{"formula": "AgLiZnS2", "sg": "I-4m2", "xc": "LDA", "theoretical Eg^dir [eV]": 0.835}
{"formula": "Sn2SSe3", "sg": "P-3m1, No. 164", "case": "at 1 GPa", "xc": "MACE-MPA-0+D3(BJ) (machine-learned potential)", "atomic volume [Å^3/atom]": 23.9}
{"formula": "Mo3W", "sg": "Pmma, No. 51", "xc": "PBE", "electronic DOS in a window of about ±0.2 eV centered on the Fermi energy [states/eV per atom]": 0.581}
{"formula": "marcasite-type RuAs2", "case": "at 4 GPa", "xc": "MACE-MPA-0 (machine-learned potential)", "remark": "without LO-TO splitting", "highest optical phonon frequency at Γ [cm-1]": 275}
{"formula": "Co7Ti4Ge3Si3", "sg": "R3m, No. 160", "xc": "PET-OMat-S (machine-learned potential)", "lowest zone-centre optic mode frequency (negative when imaginary) [cm-1]": 84.15}
{"formula": "PbBeAs2", "sg": "R3m, No. 160", "xc": "PET-MAD-S 1.6 (machine-learned potential)", "lowest zone-centre optic mode frequency (negative when imaginary) [cm-1]": 49.28}
{"formula": "MnCr2Cu3O6", "sg": "C2/m, No. 12", "xc": "PBE+U", "a-axis length [Å]": 11.58, "b-axis lattice constant [Å]": 3.094, "cell parameter along the c axis [Å]": 9.137, "β angle of the conventional unit cell [deg]": 120.9}
{"formula": "NbHf2N3", "sg": "P-3m1, No. 164", "xc": "PBEsol", "electronic DOS in a window of about ±0.2 eV centered on the Fermi energy [states/eV per atom]": 0.325}
{"formula": "B1 AlN", "experiment": "AlN (P63mc): volume = 10.43 Å³/atom (diffraction)", "xc": "PBE", "atomic volume [Å^3/atom]": 8.5}
{"formula": "CuAu-ordered Ga2AsSb", "case": "on the lattice of Al2AsSb", "xc": "r2SCAN", "average nearest-neighbor distance [Å]": 2.539, "average nearest-neighbor distance at the 4-coordinate Ga site [Å]": 2.568}
{"formula": "B2 AlCo", "sg": "Pm-3m, No. 221", "case": "at 2.5 GPa", "xc": "PBE", "remark": "doubtful", "Fermi-surface average of vF [10⁵ m/s]": 2.974}
{"formula": "Li3PS4", "sg": "I-42m, No. 121", "case": "+2% uniaxial strain along [110]", "xc": "r2SCAN", "remark": "doubtful", "CBM effective mass [m₀]": 1.20}
{"formula": "Sn2GeSi", "sg": "P3m1", "case": "+1.5% biaxial strain in the (0001) plane, other dimensions held", "xc": "LDA", "remark": "without LO-TO splitting", "highest optical phonon frequency at Γ [cm-1]": 340}
{"formula": "dhcp Cu", "experiment": "Cu (Fm-3m): volume = 11.81 Å³/atom (diffraction)", "xc": "PET-MAD-S 1.6 (machine-learned potential)", "atomic volume [Å^3/atom]": 11.5}
{"formula": "Nb2TiN3", "sg": "P4/mmm, No. 123", "xc": "PET-OMat-S (machine-learned potential)", "enthalpy of formation [eV/atom]": -1.19}
{"formula": "Cd5S4Se", "sg": "Cm, No. 8", "case": "+2% biaxial strain in the (010) plane", "xc": "Stillinger-Weber (force field)", "atomic volume [Å^3/atom]": 26.1}